| compound | space group | case | method | calculated bandgap energy [eV] | experiment |
|---|---|---|---|---|---|
| BN | Fmm2, No. 42 | freestanding sheet, number of layers: 5 | non-SCC DFTB+LJ (tight binding) | 3.93 | BN (hexagonal, P63/mmc): band gap = 5.9 eV (monolayer, 298 K, approximate value) |
| Heusler LiPd₂Ga | Fm3̄m, No. 225 | (110) slab, 4.2 Å slab | LDA | 0.00 | - |
| Hf₂Si₃GeN₈ | Cm, No. 8 | - | PBE0@PBE | 3.65 | - |
| ZrTiO4 | C2/m | - | HSE06 | 4.25 | ZrTiO4 (alloy, Pbcn): band gap = 3.65 eV (diffuse reflectance at room temperature) |
| Sn₂PbS₃ | P3̄m1, No. 164 | (101̄0) slab, 14.5 Å slab | HSEsol | 1.17 | - |
| anatase-type ZrO2 | I41/amd | (001) surface, 8.1 Å film | LDA | 3.07 | bulk ZrO2 (phase not stated): band gap = 5.83 eV |
| Cs₂SnBr₂I₄ | Imm2, No. 44 | - | HSE06@PBE | 1.00 | Cs2SnBr2I4 (alloy, Fm-3m): optical gap = 1.4 eV (film, UV-vis-NIR absorption edge) |
| Bi2BrCl5 | - | sheet | PBEsol | 3.25 | - |
| Cr2TaNbO8 | Imm2 | - | HSE03 | 3.02 | - |
| WZ AlAs | - | - | RPBE+D3 | 1.81 | AlAs (cubic, F-43m): band gap = 2.16 eV (indirect) |
| RuNiCu₂Al₄ | Cmmm, No. 65 | - | rSCAN | 0.00 | - |
| Cu2AsBr | P3m1 | (11-20) surface, 7.1 Å film | RPBE | 0.26 | - |
| RhCo | P6̄m2, No. 187 | (112̄0) slab, 3.9 Å slab | PBE | 0.00 | - |
| CdGePAs | R3m, No. 160 | (112̄0) slab, 8.2 Å slab | LDA | 0.41 | - |
| W₂S₃Te | Pmc2₁, No. 26 | - | vdW-DF-C09 | 0.85 | - |
| K₂Ba₃Sr₃ | R3m, No. 160 | - | PBE | 0.00 | - |